First-principles data

compound & space group & case & theory & volume [A^3/atom] & lab value \\
\hline
NaAgYInI6 & R3, #146 & +1% equibiaxial strain in (0001) & HSE06 hybrid DFT & 41.0 & - \\
chalcopyrite cadmium silicon phosphide & - & - & MS1 & 21.3 & - \\
NaCu2VSe4 & P-42m, #111 & - & TM & 26.3 & - \\
Li2InBiTe4 & P2/m, #10 & - & PET-OMAD-S (machine-learned potential) & 27.2 & - \\
BaPdAgSnGe & Imm2, #44 & - & r2SCAN meta-GGA & 24.0 & - \\
NbAu2Ag & P4/mmm, #123 & - & r2SCAN+SOC & 17.3 & - \\
LT-TiPtGe & - & +1.5% equibiaxial strain in (110) & optB86b-vdW & 18.0 & - \\
Mg2GeO4 (magnesium orthogermanate) & Imma, #74 & - & r2SCAN meta-GGA & 10.2 & Mg2GeO4 (Fd-3m): volume = 10.01 Å³/atom (diffraction) \\